α-cristobalite SiO2 (P41212) by PET-MAD-S 1.6 (machine-learned potential) => bulk modulus K 18 GPa [experiment: bulk modulus = 16.4 GPa (Hill average of Brillouin-scattering elastic constants)]
orthorhombic Sn₂Pb₃CGe₄ (#44) by PET-OMAD-S (machine-learned potential) (remark: without LO-TO splitting) => maximum zone-center phonon frequency (no LO-TO splitting) 399 cm⁻¹
AuAg2Sb3 (Fmm2) by PBEsol => computed electronic band gap 0.0 eV
magnetite (Fe₃O₄) (#227) by PBE (remark: not the ground state) => volume per atom 11 Å3/atom [experiment: volume = 10.49 Å³/atom (diffraction)]
rhombohedral ScInO₃ (#167) by SevenNet-0 (machine-learned potential) => Voigt–Reuss–Hill shear modulus 55.04 GPa, modulus of elasticity (Hill average) 146.6 GPa, elastic constant C11 271.1 GPa, elastic constant C12 165.3 GPa, elastic constant C13 85.64 GPa, elastic constant C33 169.8 GPa
Co4Pd3Ni (Amm2), -3% biaxial strain in the (001) plane by WC => total magnetic moment per atom 1.1 μB per atom
rock-salt GeS (Fm-3m) by r2SCAN => mass density 4.445 g/cc, average nearest-neighbor distance 2.694 Å, a-axis lattice constant 5.388 Å, mean S-site bond distance (CN = 6) 2.694 Å [experiment: GeS (amorphous): density = 3.31 g/cm³]
InGaPSb (Pmm2) by PET-MAD-S 1.6 (machine-learned potential) => Debye temperature from elastic wave velocities 265.1 K
hexagonal YAlO₃ (#194), keeping the InAlO₃ lattice by r2SCAN => mh* (harmonic average over directions) 1.254 m₀
Ca2TiSnO6 (P4/mmm), on the lattice of Pb2TiSnO6 by PBE => computed lowest direct bandgap 2.390 eV
KBiZr2O6 (Amm2) by B3LYP => computed electronic band gap 5.2 eV
cubic KInSn (#216) by PBEsol (remark: doubtful) => DOS near EF (about ±0.2 eV) 0.061 states/eV per atom